How well do first-principles methods describe CaFe4As3 (Pnma)?

Debye temperature
- calculated, r²SCAN: 334 K
- lab: 312 K (orthorhombic, single crystal, calorimetric, relaxation calorimetry)

Volume
- calculated, r²SCAN: 16.59 Å³/atom
- lab: 15.98 Å³/atom (15 K, diffraction)
- lab: 16.15 Å³/atom (293 K, diffraction)
- lab: 16.00 Å³/atom (80 K, diffraction)
- lab: 15.99 Å³/atom (100 K, diffraction)